When In3AlGa2P3As3 (space group P31m) (+0.5% biaxial strain in the (0001) plane) is calculated with HSEsol, the calculated bandgap is 0.6 eV.
When lead zirconium oxide (space group P4mm, #99) is calculated with HSE, the calculated bandgap is 3.2 eV.
When PtNi2Cu (space group P-6m2) is calculated with WC, the calculated bandgap is 0.0 eV.
When W$_{2}$MoCrN$_{4}$ (space group P$\bar{3}$m1, #164) (+0.75% uniaxial strain along [11-20]) is calculated with WC (remark: doubtful), the calculated bandgap is 0.0 eV.
We ran HSE on TiGeSiO$_{6}$ (space group P2, #3) (-3% biaxial strain in the (001) plane, other dimensions held) and found that its calculated bandgap is 6.4 eV.
When NaH$_{2}$As$_{3}$O$_{9}$ (space group P$\bar{1}$, #2) (+1% biaxial strain in the (001) plane) is calculated with DFT-LDA, the calculated bandgap is 2.6 eV.
We ran GFN1-xTB (tight binding) on W2MoS5Se (space group Cm) (-2% uniaxial strain along [010]) and found that its calculated bandgap is 1.9 eV.
When CdGa$_{2}$S$_{2}$Se$_{2}$ (space group C2, #5) is calculated with GGA-PBE, the calculated bandgap is 1.8 eV. Experimentally, CdGa2S2Se2 (phase not stated) has a band gap of 2.67 eV (300 K, direct, absorption).
When berndtite (tin(IV) sulfide) (space group P$\bar{3}$m1, #164) (-1% uniaxial strain along [1-100]) is calculated with GW (G0W0@PBE), the calculated bandgap is 2.0 eV. When unstrained SnS2 (CdI2 type, P-3m1) is measured, the band gap is 2.22 eV (single crystal, 300 K, indirect, allowed transitions, optical absorption).
We ran HSE06@PBE on BaSr$_{2}$Sb$_{2}$ (space group Cmc2$_{1}$, #36) and found that its calculated bandgap is 0.9 eV.
When InAl$_{2}$PAs$_{2}$ (space group Cm, #8) is calculated with GW (G0W0@PBE), the calculated bandgap is 1.9 eV.
We ran HSEsol on a two-dimensional (2D) nanosheet of ordered Sn$_{0.5}$Ge$_{0.5}$S$_{2}$ and found that its calculated bandgap is 1.7 eV.
When AgLi$_{3}$H$_{8}$N$_{4}$ (space group I$\bar{4}$, #82) (+3% biaxial strain in the (001) plane) is calculated with HSE06@PBE, the calculated bandgap is 3.2 eV.
We ran GGA-PBEsol on ordered Ge$_{1.5}$Si$_{1.5}$N$_{4}$ (space group R3, #146) (-3.6% uniaxial strain along [0001], other dimensions held) and found that its calculated bandgap is 3.2 eV.
When Hf2ZrNbO8 (space group Pmm2) (+1.5% uniaxial strain along [100]) is calculated with AM05, the calculated bandgap is 0.0 eV.
When PbSi$_{7}$C$_{8}$ (space group P3m1, #156) (at 12 GPa) is calculated with DFT-LDA, the calculated bandgap is 0.0 eV.
We ran PBEsol0 on Cd$_{5}$PbS$_{5}$Se (space group P3m1, #156) (at 0.5 GPa) and found that its calculated bandgap is 2.3 eV.
We ran HSE on Pr$_{2}$CoTiO$_{6}$ (space group Fm$\bar{3}$m, #225) and found that its calculated bandgap is 0.0 eV.
When Pb2HfTiO6 (space group Fm-3m) is calculated with vdW-DF, the calculated bandgap is 2.5 eV.
When W3MoSe8 (space group P-6m2) (+1% biaxial strain in the (0001) plane) is calculated with HSE06@PBE, the calculated bandgap is 1.2 eV.
We ran HSE on ordered Ge$_{0.5}$Si$_{0.5}$C (space group P3m1, #156) (+2% biaxial strain in the (0001) plane, other dimensions held) and found that its calculated bandgap is 2.7 eV.
We ran DFT-LDA on RuPt (space group P-6m2) (+1.5% biaxial strain in the (11-20) plane) and found that its calculated bandgap is 0.0 eV.
When tetragonal Ruddlesden-Popper Sr$_{3}$Hf$_{2}$O$_{7}$ is calculated with HSE, the calculated bandgap is 5.2 eV.
We ran HSE on RuNiSi$_{2}$ (space group P2$_{1}$, #4) (+2% uniaxial strain along [010]) (remark: doubtful: the gap is so narrow that the bands may be crossed or inverted) and found that its calculated bandgap is 0.1 eV.
When GeZrO4 (space group P-4m2) is calculated with HSE06@PBE, the calculated bandgap is 2.5 eV.
When ordered In$_{0.5}$Ga$_{0.5}$P (space group Pmc2$_{1}$, #26) is calculated with LAK, the calculated bandgap is 1.8 eV. In the lab, In0.5Ga0.5P (phase not stated) shows a band gap of 1.86 eV (lattice-matched to GaAs; varies with ordering).
We ran HSE06@PBE on cubic perovskite lithium metatantalate and found that its calculated bandgap is 4.1 eV. In experiments on LiTaO3 (R3c), the band gap is 4.64 eV (optical absorption edge).
We ran DFT-LDA on Sn$_{4}$C$_{3}$Ge (space group P3m1, #156) (-0.75% biaxial strain in the (11-20) plane) and found that its calculated bandgap is 0.0 eV.
When baddeleyite-type hafnium dioxide (+1% biaxial strain in the (010) plane) is calculated with GW (G0W0@PBE), the calculated bandgap is 5.6 eV. In the lab, unstrained HfO2 (monoclinic, P21/c) shows a band gap of 5.7 eV.
We ran HSE06@PBE on K$_{4}$ZnSbAs (space group R3m, #160) and found that its calculated bandgap is 1.3 eV.
When cubic tin monophosphide (-1.5% uniaxial strain along [001]) is calculated with vdW-DF2, the calculated bandgap is 0.0 eV.
We ran DFT-LDA on C54 TiGe2 (space group Fddd) (+1.5% shear strain between [001] and [010]) and found that its calculated bandgap is 0.0 eV. When unstrained TiGe2 (Fddd) is measured, the band gap is 0 eV (metallic, no gap).